Ga3N6Sc2Y (space group C2/m) by PET-OMAD-S (machine-learned potential) → bulk modulus B 166 GPa
Cl3CrCs (space group P6_3/mmc), with the lattice vectors of CsCuCl3 by DFT (PBEsol) → average nearest-neighbor distance 2.669 Å, mean distance between the chromium site and the 6 closest atoms 2.452 Å
ZrTaPtZn (space group P4mm) by rSCAN (remark: doubtful: it includes the strain energy of another functional's geometry) → formation energy -0.36 eV/atom
SnSiO4 (space group P21) by SevenNet-l3i5 (machine-learned potential) → softest optical mode frequency at q = 0 (negative if unstable) -28.76 cm^-1
PZnZr (space group P-62m), uniaxial strain ∥ [0001]: -1.2% by DFT (PBE) → DOS within ~0.2 eV of E_F 0.598 states/eV per atom, strain-induced change in total energy 0.838 meV per atom, axial stress under uniaxial loading (tensile positive) -1.390 GPa
AlCl4Cu (space group Cmmm) by DFT-LDA → electron effective mass m* 0.40 m₀
GeO2Sn (space group P2_1/m) by rev-vdW-DF2 → direction-averaged hole mass m_h (harmonic mean) 0.561 m₀
YLuAl2O6 (space group I-42m) by r2SCAN meta-GGA (remark: without LO-TO splitting) → highest Γ-point phonon frequency 810 cm^-1
CoO3Sc perovskite, at 3 GPa by DFT (PBEsol) → crystal density 5.615 g/cc, average nearest-neighbor distance 1.928 Å, shortest distance between cobalt and a neighbouring atom 1.890 Å
Si3SnV4W4 (space group P-43m) by r2SCAN meta-GGA → DOS within ~0.4 eV of E_F 0.691 states/eV per atom, spin polarization P close to the Fermi level -18.35 %, largest atomic spin magnetic moment 1.695 μ_B
C5Ge6Si (space group Cm) by SevenNet-0 (machine-learned potential) (remark: doubtful: it relaxed to a cell whose proportions differ from the given one's by over 8%) → bulk modulus B 108 GPa
wurtzite GeSi, uniaxial strain ∥ [1-100]: -1% by DFT (PBE) (remark: without LO-TO splitting) → highest Γ-point phonon frequency 400 cm^-1 [observed: Si0.5Ge0.5 (diamond-type random alloy, Fd-3m): highest zone-centre phonon 490 cm⁻¹ (film, 300 K, Raman scattering)]
Fe3PtNi (space group P4mm) by r2SCAN meta-GGA → magnetic moment per atom 2.02 μ_B/atom
rock-salt SSc, +1.5% equibiaxial strain in (110) by DFT (PBEsol) → DOS within ~0.2 eV of E_F 0.516 states/eV per atom, average electron speed at the Fermi level 7.299 10⁵ m/s, strain-induced change in total energy 4.214 meV per atom, ⟨σ_∥⟩ (tension positive) 2.773 GPa
GeSe2Zn (space group R-3m) by PET-MAD-S 1.6 (machine-learned potential) → c44 32.30 GPa, VRH Poisson's ratio 0.296, longitudinal wave speed c_L in a polycrystal 4.377 km/s, transverse wave speed c_T in a polycrystalline solid 2.358 km/s, θ_D^el 286.2 K
NbP2Ta (space group Cm), at 6 GPa by DFT (PBE) → unit cell dimension a 11.76 Å, cell parameter along the b axis 3.309 Å, c-axis length 6.636 Å, crystal density 9.006 g/cc, average nearest-neighbor distance 2.513 Å, minimum first-shell distance around Nb 2.510 Å
CN2NbTa2 (space group Ima2) by revTPSS (remark: doubtful: it includes the strain energy of another functional's geometry) → E − E(Amm2 ordering) -6.601 meV per atom
GeN8Si5 (space group R-3m), at 1.5 GPa by PET-OMat-S (machine-learned potential) → atomic volume 8.7 Å3/atom
Cd2Se2Te3Zn3 (space group R3m) by DFT (PBE) → formation energy -0.51 eV/atom
Ge2PbSi (space group P3m1) by MACE-MPA-0 (machine-learned potential) → softest optical mode frequency at q = 0 (negative if unstable) 22.84 cm^-1
Pb2SSe (space group R-3m) by HSEsol → calculated band-gap energy 0.63 eV [observed: PbS0.5Se0.5 (alloy, Fm-3m): band gap 0.33 eV (300 K)]
Ge2SbScSe5 (space group P3m1), -2.25% biaxial (0001) strain at constant perpendicular cell length by rev-vdW-DF2 → strain-induced change in total energy 10.13 meV per atom, ⟨σ_∥⟩ (tension positive) -3.068 GPa
HfN2V (space group P4/mmm) by WC → calculated band-gap energy 0.00 eV
rock-salt PbSe (space group Fm-3m) by r2SCAN meta-GGA → G_VRH 29.55 GPa, Young's modulus (Voigt–Reuss–Hill average) 74.44 GPa, c11 128.2 GPa, c12 13.39 GPa, c44 18.30 GPa [observed: shear modulus 25.3 GPa (300 K, ultrasonic pulse-echo), Young's modulus 65.2 GPa (rock salt, ultrasonic sound velocity), C11 117.8 GPa (cubic, single crystal, 298 K), C12 19 GPa (300 K), C44 15.91 GPa (298 K)]